rhombohedral ordered Ge1.5Si1.5N4 in R3, No. 146 | GGA-PBEsol | theoretical band gap 2.94 eV
tetragonal Mo5B2Si in I4/mcm, No. 140, at a pressure of 10 GPa | GGA-PBEsol | theoretical band gap 0.00 eV; vs lab value: Mo5B2Si (Mo5B2Si type (T2 phase), I4/mcm) at ambient pressure: band gap = 0 eV (a metal, no gap)
monoclinic Mo4S4SeTe3 in Pm, No. 6 | PBE0@PBE | theoretical band gap 1.87 eV
orthorhombic ordered Sn0.5Si0.5O2 in Cmmm, No. 65 | GW (G₀W₀@PBEsol) | theoretical band gap 3.72 eV
monoclinic ordered Hg0.125Zn0.875Te in Pm, No. 6 | LDA | theoretical band gap 0.73 eV
2H-tungsten diselenide in P63/mmc, No. 194, (0001)-plane biaxial strain: +0.75% | GFN1-xTB (tight binding) | theoretical band gap 1.36 eV; vs lab value: unstrained WSe2 (2H, P63/mmc): band gap = 1.2 eV
orthorhombic InZn8Y2Sc in Pmm2, No. 25 | GGA-PBE | theoretical band gap 0.00 eV
β-Y2Si2O7 in C2/m | GGA-PBEsol | theoretical band gap 4.71 eV
trigonal NbTiSr2Se6 in P-3m1, No. 164 | r²SCAN | theoretical band gap 0.00 eV
Bi5SbTe9, sheet | HSEsol | theoretical band gap 1.23 eV
monoclinic Ta5ZrN6 in C2/m, No. 12 | optB88-vdW | theoretical band gap 0.00 eV
2H-copper aluminum oxide in P63/mmc, No. 194, uniaxially strained by -1.5% along [0001] | HSE | theoretical band gap 3.67 eV
trigonal Mg3SSe2 in P3m1, No. 156 | GW (G₀W₀@PBE) | theoretical band gap 3.89 eV
α-PbO2-type SnO2 in Pbcn | mBJ | theoretical band gap 2.93 eV; vs lab value: SnO2 (Pbcn): band gap = 3.74 eV (film, optical transmission)
cubic silver metavanadate in Fd-3m, No. 227, in the unit cell of AgTaO3 | HSE | theoretical band gap 1.87 eV
orthorhombic Fe2ReYSi2 in Cmmm, No. 65 | GGA-PBE | theoretical band gap 0.00 eV
trigonal ordered Si0.5Sn0.5 in P-3m1, No. 164 | r²SCAN | theoretical band gap 0.00 eV
rock-salt silver iodide | LDA | theoretical band gap 0.23 eV; vs lab value: AgI (wurtzite, P63mc): band gap = 2.8 eV (300 K)
Na2PtGeO4 in P-3m1 | GGA-PBE | theoretical band gap 0.00 eV
orthorhombic tantalum digermanide in Fddd, No. 70 | GGA-PBEsol | theoretical band gap 0.00 eV; vs lab value: TaGe2 (C40, P6222): band gap = 0 eV (a metal, no gap)
tetragonal In8IrLa2 in P4/mmm, No. 123, (001)-plane biaxial strain: +3.6% | optB88-vdW | theoretical band gap 0.00 eV
rhombohedral ordered AlP0.5As0.5 in R3m, No. 160, (11-20)-plane biaxial strain: -3.6% | GW (G₀W₀@PBE) | theoretical band gap 1.47 eV
monoclinic niobium pentoxide in Cm, No. 8 | HSE06@PBE | theoretical band gap 4.54 eV; vs lab value: Nb2O5 (amorphous): band gap = 3.4 eV
rhombohedral AlTi3O6 in R3, No. 146, in the unit cell of Ti3GaO6 | GGA-PBEsol | theoretical band gap 0.00 eV